Calculated properties

## wolframite-type scandium tantalate [P2/c], +1.5% equibiaxial strain in (010)
HSE12s results
average volume per atom: 11.7 Å³/atom

## Ge2P2Te5 [P-3m1]
DFT-LDA results
Voigt–Reuss–Hill shear modulus: 33.63 GPa
isotropic Young's modulus in the Voigt–Reuss–Hill (VRH) scheme: 81.68 GPa
single-crystal elastic constant C11: 116.8 GPa
single-crystal elastic constant C12: 23.60 GPa
single-crystal elastic constant C13: 31.40 GPa
single-crystal elastic constant C33: 51.12 GPa

## InAlN2 [R3m]
DD-RSH-CAM results
calculated bandgap: 2.11 eV
experiment: Al0.5In0.5N (alloy, wurtzite, P63mc): optical gap = 2.56 eV (film, sputtered on sapphire, degenerate n-type 10^20-10^21 cm-3, Burstein-Moss shifted)

## hexagonal lithium iodide
r2SCANh results
calculated bandgap: 5.63 eV
experiment: LiI (P63mc): optical gap = 6.12 eV (film, exciton spectrum)